[MACE-MPA-0 (machine-learned potential)] SnPb3Se3Te (R3m): cell volume per atom = 33.5 A^3/atom
[HSE06] ZnAl2SnAs4 (I-42m): cell volume per atom = 24.2 A^3/atom
[PBEsol] Ta2NbAsSb2 (Amm2): cell volume per atom = 19.4 A^3/atom
[MACE-MPA-0 (machine-learned potential)] Pb7Se6Te (R3m): cell volume per atom = 40.2 A^3/atom
[r2SCAN] Cu2NiPbO4 (P2/m) (remark: not the ground state): cell volume per atom = 13.0 A^3/atom
[r2SCAN] MgGeAs2 (Pna21): cell volume per atom = 24.7 A^3/atom
[OFR2] NbRh2Al3 (P4/mmm), +2% biaxial strain parallel to (001): cell volume per atom = 14.5 A^3/atom
[PET-OMat-S (machine-learned potential)] In4Ga2As3Sb3 (P3m1), [1-100] axis strained uniaxially by +1%: cell volume per atom = 31.3 A^3/atom
[TM] CaHfF6 (Fm-3m): cell volume per atom = 19.2 A^3/atom
[HSE12s] Cr3N (P6322), -1.5% biaxial strain in the (0001) plane: cell volume per atom = 9.4 A^3/atom
[r2SCAN] Sc5Au (C2/m): cell volume per atom = 23.0 A^3/atom
[PET-OMAD-S+D3(BJ) (machine-learned potential)] SrCaNI (R-3m): cell volume per atom = 22.9 A^3/atom
[HSE06] BaSrMgWO6 (F-43m), at 5 GPa: cell volume per atom = 12.4 A^3/atom
[PBEsol] Rb2H2S (C2/c): cell volume per atom = 22.6 A^3/atom
[LDA] Ga3B2As5 (R3m): cell volume per atom = 18.5 A^3/atom
[PET-OMAD-S+D3(BJ) (machine-learned potential)] Ga2AlNP2 (I-4m2): cell volume per atom = 16.5 A^3/atom
[optPBE-vdW] Au4Al (I4/m): cell volume per atom = 17.7 A^3/atom [experiment: Au4Al (P213): volume 16.59 Å³/atom (diffraction)]
[r2SCAN] MgGeSe2 (P-3m1): cell volume per atom = 21.9 A^3/atom
[PBEsol] ZrPd2Zn (I4/mmm): cell volume per atom = 15.7 A^3/atom
[r2SCAN+D3(BJ)-ATM] Ag2GaAlO4 (Pmma): cell volume per atom = 11.4 A^3/atom
[r2SCAN] Na2MgZnSbAs (Pmm2): cell volume per atom = 24.0 A^3/atom
[LDA] SrTa2Pt2 (I4/mmm): cell volume per atom = 21.2 A^3/atom
[LDA] ZrTa2Nb2 (C2/m): cell volume per atom = 17.9 A^3/atom
[PBEsol+D3(BJ)] SrMgSn2Al (I-4m2): cell volume per atom = 25.2 A^3/atom